compound; symmetry; system; observed; functional; remark; result
Ca2ZnN2; I4/mmm, no. 139; -; volume = 16.26 Å³/atom (diffraction); PBEsol; -; volume 15.6 Å³/atom
MoTaC2; P-3m1, no. 164; on the lattice of MoVC2; -; PBEsol; -; "resistivity times mean free path, ρλ (in the basal plane) 7.898 10⁻¹⁶ Ω m²; resistivity times mean free path, ρλ (along c) 8.061 10⁻¹⁶ Ω m²"
LaRh2B2C; I4/mmm, no. 139; on the lattice of LaNi2B2C; -; PBEsol; -; resistivity times mean free path, ρλ (along c) 13.80 10⁻¹⁶ Ω m²
zinc-blende GaAs; F-43m; at 2 GPa; GaAs (F-43m) at ambient pressure: thermal conductivity = 46 W/(m K) (high resistivity); PBEsol; -; "mean lattice thermal conductivity at 300 K 38.74 W/(m K); mean lattice thermal conductivity at 300 K with a single isotope of each element 39.70 W/(m K)"
BN; F-43m; -4.5% biaxial strain in the (001) plane; -; GFN1-xTB (tight binding); -; "energy relative to the unstrained cell 68.76 meV/atom; mean in-plane stress, positive in tension -44.40 GPa"
zinc-blende ZnTe; -; +1.5% biaxial strain in the (001) plane; unstrained ZnTe (F-43m): band gap = 2.26 eV; PBE; -; computed band gap 0.94 eV
wurtzite ZnS; P63mc; at 7.5 GPa; ZnS (P63mc) at ambient pressure: bulk modulus = 80 GPa (energy-dispersive x-ray diffraction in a diamond anvil cell); PET-OMAD-S (machine-learned potential); -; bulk modulus 109 GPa
MoVN2; P-6m2; on the lattice of NbVN2; -; r²SCAN; -; phonon-limited resistivity at 300 K 20.6 μΩ cm
alpha-rhombohedral B; -; -1% biaxial strain in the (0001) plane; unstrained B (β-rhombohedral, R-3m): hole mass = 1.8 m_e; optB86b-vdW; -; "hole mass (harmonic mean over directions) 0.279 m_e; energy relative to the unstrained cell 2.683 meV/atom; mean in-plane stress, positive in tension -5.866 GPa"
InAl3Sb2As2; P-4m2, no. 115; -; -; PBEsol; without LO-TO splitting; top optical phonon 347 cm-1
rock-salt CaO; Fm-3m; at 4 GPa; CaO (Fm-3m) at ambient pressure: highest zone-centre phonon = 295 cm⁻¹ (infrared dielectric response); PBEsol; without LO-TO splitting; top optical phonon 298 cm-1
cubic perovskite KZnF3; -; at 3 GPa; KZnF3 (Pm-3m) at ambient pressure: volume = 13.29 Å³/atom (diffraction); PBEsol; -; volume 12.9 Å³/atom